[r2SCAN meta-GGA] FeB-type PtNd: average volume per atom = 24.1 Å3/atom; vs experimental value: PtNd (Cmcm): volume = 23.51 Å³/atom (diffraction)
[r2SCAN+rVV10] NaInTe2 [R-3m]: average volume per atom = 29.7 Å3/atom; vs experimental value: NaInTe2 (I4/mcm): volume = 31.53 Å³/atom (diffraction)
[r2SCAN meta-GGA] Au3CuPa2 [Fmmm]: mass density = 15.41 g/cm^3, decomposition energy ΔEd (compound minus competing phases) = 2 meV per atom, cohesive energy of the solid = 4.96 eV/atom, electronic DOS g(EF) = 0.37 per eV per atom
[r2SCAN+rVV10] Sn10Mn5VSb2 [F222]: shear modulus of elasticity = 37 GPa, E = 93 GPa